[GGA-PBE] aluminium oxide (Al₂O₃) in R3̄: bulk modulus = 188 GPa [experiment: Al2O3 (corundum, R-3c): bulk modulus = 253 GPa (isothermal, ruby, powder XRD)]
[PET-MAD-S 1.6 (machine-learned potential)] MgCd2PAs in P3m1: bulk modulus = 62 GPa
[LDA] NbTaGe2 in P4/mmm: bulk modulus = 166 GPa
[LDA] Sn₃Ge₃Si₄ in Imm2: bulk modulus = 70 GPa
[GGA-PBEsol] wurtzite zinc(II) selenide: bulk modulus = 65 GPa [experiment: ZnSe (zincblende, F-43m): bulk modulus = 62 GPa (ultrasonic)]
[GGA-PBEsol] Hf₂GeSiO₈ in I4̄m2: bulk modulus = 220 GPa
[MEAM (force field)] Fe₆CoMn in Pmm2: bulk modulus = 175 GPa
[GGA-PBEsol] cubic perovskite yttrium orthoaluminate: bulk modulus = 216 GPa [experiment: YAlO3 (Pnma): bulk modulus = 192 GPa (isothermal equation of state from diffraction to 8.8 GPa)]
[r2SCAN+rVV10] scandium mononitride (ScN) in Fm3̄m, keeping the TiN lattice: bulk modulus = 427 GPa [experiment: ScN (Fm-3m): bulk modulus = 221 GPa (powder, synchrotron XRD in a diamond anvil cell to 53.9 GPa)]
[GGA-PBEsol] AlB₂As₃ in P3m1: bulk modulus = 103 GPa
[MACE-MPA-0 (machine-learned potential)] Al₄ZnMgTe₈ in F4̄3m: bulk modulus = 48 GPa
[SevenNet-l3i5 (machine-learned potential)] ZnCa₃O₄ in Pm3̄m: bulk modulus = 117 GPa
[r²SCAN] MoTiN₂ in Pmm2: bulk modulus = 334 GPa
[LDA] Nb2Mo4IrPt in Pm: bulk modulus = 283 GPa
[PET-OMat-S (machine-learned potential)] BaCsBr₃ in Pnma: bulk modulus = 13 GPa
[GGA-PBEsol] fcc nickel: bulk modulus = 229 GPa [experiment: bulk modulus = 172.2 GPa (single crystal, 303 K, rectangular parallelepiped resonance)]
[SevenNet-0 (machine-learned potential)] GaInBi₂O₆ in P6̄m2: bulk modulus = 139 GPa
[LDA] 1T-niobium disulphide: bulk modulus = 63 GPa [experiment: NbS2 (phase not stated): bulk modulus = 57 GPa]
[optB88-vdW] hcp aluminum in P6₃/mmc: bulk modulus = 63 GPa [experiment: Al (Fm-3m): bulk modulus = 75.5 GPa (99.996% purity)]
[r²SCAN] cubic cesium trichlorostannate: bulk modulus = 26 GPa
[GFN1-xTB (tight binding)] Al₄Ga₂PAs₅ in P3m1: bulk modulus = 64 GPa
[LDA] bcc magnesium metal: bulk modulus = 41 GPa [experiment: Mg (P63/mmc): bulk modulus = 35.4 GPa (300 K)]
[PET-OMat-S+D3(BJ) (machine-learned potential)] In₄Te₂SeS in P3m1: bulk modulus = 28 GPa
[GGA-PBE] hexagonal-diamond germanium, initially hexagonal diamond: bulk modulus = 59 GPa [experiment: Ge (Fd-3m): bulk modulus = 77.2 GPa]